r2SCAN predicts that hexagonal LaC₉ (space group P6/mmm, hexagonal) has a volume per atom of 12 Å³ per atom.
HSE06 predicts that hexagonal RbVF₃ (space group P6₃/mmc, hexagonal) has a volume per atom of 17 Å³ per atom. When RbVF3 (Pm-3m) is measured, the volume is 14.63 Å³/atom (diffraction).
r²SCAN+U gives MnSeO3 (space group P-31m) a volume per atom of 19 Å³ per atom. Measurements on MnSeO3 (P21/c) find a volume of 14.76 Å³/atom (293 K, diffraction).
HSE06 predicts that tetragonal CsTl₄F₅ (space group I4̄, tetragonal) has a volume per atom of 29 Å³ per atom.